Calculated properties

[HSE06 hybrid DFT] Cr1 Ga2 N3 [C2/m]: theoretical energy gap = 2.36 eV
[DD-PBE0] Rb3KS2 [P-4m2]: theoretical energy gap = 4.21 eV
[HSE06 hybrid DFT] MgCd2Se2Te [Imm2]: theoretical energy gap = 1.98 eV
[HSE06 hybrid DFT] CsNaCrCl6 [P312], on the lattice of CsNaMoCl6 (remark: doubtful: the run may have ended in a false, metastable or unconverged electronic or spin state): theoretical energy gap = 0.00 eV
[optB88-vdW] Pb3 S4 Sr1 [Cmmm]: theoretical energy gap = 0.85 eV
[MS0] C4 Hf1 Nb2 Ta1 [Cmmm]: theoretical energy gap = 0.00 eV
[HSE06+D3(BJ)] α-O, under 1.5 GPa: theoretical energy gap = 4.33 eV
[HSEsol] cubic Na2S: theoretical energy gap = 3.43 eV
[evGW0@PBEsol] Hf1 O2 [P4_2/nmc]: theoretical energy gap = 6.49 eV [experiment: Hf1 O2 (monoclinic, P21/c): band gap 5.7 eV]
[DFT-LDA] AgBiF4 [P4/mmm]: theoretical energy gap = 1.64 eV
[r2SCAN+D3(BJ)] ZrSnPtS6 [P3m1], +0.75% shear strain between [11-20] and [1-100]: theoretical energy gap = 0.84 eV
[mTASK] Ga1 Na1 Te2 [P-4m2]: theoretical energy gap = 1.65 eV
[r2SCAN+D3(BJ)] Br6 F3 Lu2 Y1 [C2/m]: theoretical energy gap = 4.13 eV
[r2SCAN+SOC] Y3PdAl3Ge2 [P-62m]: theoretical energy gap = 0.00 eV
[HSE06 hybrid DFT] YTeF [C2/m]: theoretical energy gap = 1.11 eV
[HSE06 hybrid DFT] Ga2 Se1 Si1 [I-42d], +0.5% (100) biaxial strain: theoretical energy gap = 1.71 eV
[MN15] CaBi2HfO6 [R3], -3.6% biaxial strain in the (0001) plane, other dimensions held: theoretical energy gap = 5.86 eV
[M06-SX] Ta1 Ti2 W3 [P3m1]: theoretical energy gap = 0.00 eV
[vdW-DF-cx] CsYZnSe3 [Cmcm], on the lattice of CsYCdSe3: theoretical energy gap = 2.13 eV [experiment: unstrained CsYZnSe3 (orthorhombic, Cmcm): band gap 2.41 eV (single crystal, (010) face)]
[HSE06 hybrid DFT] orthorhombic perovskite YInO3: theoretical energy gap = 4.28 eV [experiment: YInO3 (P63cm): band gap 3.8 eV (powder, diffuse reflectance edge)]
[HSE06 hybrid DFT] P1 S2 Se2 Tl1 [C2], in the InPS2Se2 lattice: theoretical energy gap = 1.72 eV
[r2SCAN meta-GGA] TiSi3C4 [P3m1], +2.4% uniaxial strain along [0001], other dimensions held: theoretical energy gap = 0.99 eV
[HSE06 hybrid DFT] Pb4 S5 Zn1 [R-3m]: theoretical energy gap = 0.65 eV
[DD-RSH-CAM] Al2 C1 N2 O2 [P6_3/mmc]: theoretical energy gap = 5.86 eV